First-principles data

Bi$_6$SSb$_2$SeTe$_{10}$ [P1] by r2SCAN+D3(BJ)-ATM (remark: doubtful: it includes the strain energy of another functional's geometry) -> formation energy referenced to the Cm phases of Bi$_3$SbSeTe$_5$ and Bi$_3$SbSTe$_5$ 0.058 meV per atom
orthorhombic MgN$_2$Si(010) [Pna2$_1$], thickness t = 9.7 Å by PBEsol -> electron affinity 2.6 eV
CsRbNi$_2$Cl$_6$ (cesium rubidium nickel chloride) [P$\bar{6}$m2] by LDA (remark: doubtful: it includes the strain energy of another functional's geometry) -> E$_f$ -1.4 eV atom⁻¹
AlFe [Pm-3m], (110) surface, 6.0 Å film by PBEsol -> average nearest-neighbor distance 2.458 Å, vertical distance between the film's topmost and bottommost nuclei 4.307 Å, shortest interatomic distance 2.439 Å
diamond-cubic Ge [Fd-3m], (110) surface, 14.3 Å film, hydrogen-capped by PET-MAD-S 1.6 (machine-learned potential) -> surface energy referenced to the bulk and molecular H$_2$ 0.445 J/m2
NaMoO$_2$ (sodium molybdenum oxide) [R$\bar{3}$m], (11$\bar{2}$0) slab, thickness t = 5.6 Å by PBEsol -> electron affinity 2.0 eV
anatase-type O$_2$Zr(110), thickness t = 5.7 Å by PBEsol -> ionization potential 6.7 eV
δ-Ni$_2$Si, Au$_{\mathrm{Ni}}$ (site 2 of 2), dopant: Au, 12.5% by PBEsol -> unit cell dimension a 5.018 Å, b-axis length 3.740 Å, c 7.253 Å, average of the 13 shortest interatomic distances from the doping site 2.654 Å, relative change in volume per atom 6.752 %
3R-MoSe$_2$ by HSE06@PBE -> calculated band-gap energy 1.2 eV; vs measured: MoSe2 (3-layer polytype, R3m): optical gap = 1.51 eV (nanostructure, 2 layers, photoluminescence)
monoclinic HfO2 [P21/c] by PBE -> cell volume per atom 12 A^3/atom; vs measured: volume = 11.53 Å³/atom (diffraction)
TiAl [P-3m1], (10-10) surface, 7.7 Å film by PBE -> electronic density of states near the Fermi level (within about 0.2 eV) 1.099 states/eV per atom
GaAlP$_2$ (gallium aluminum phosphide) [P$\bar{4}$m2], (100) slab, thickness t = 17.5 Å by PET-OMat-S (machine-learned potential) -> γ$_{surf}$ 0.8 J/m2
MnPtSb [F-43m], (110) surface, 6.6 Å film by r2SCAN+rVV10 -> work function φ 4.7 eV
RbAgIn$_2$Br$_8$ (rubidium silver indium bromide) [P$\bar{1}$] by PBE+D3(BJ) (remark: doubtful: it includes the strain energy of another functional's geometry) -> formation energy referenced to the P21/c phases of RbInBr$_4$ and AgInBr$_4$ 4.693 meV per atom
CGe$_3$(11$\bar{2}$0) [P6$_3$mc], thickness t = 9.1 Å by PBE -> ionization potential 4.3 eV
ZnSe, (10-10) film, about 10 Å thick by r2SCAN -> ionization potential 6.0 eV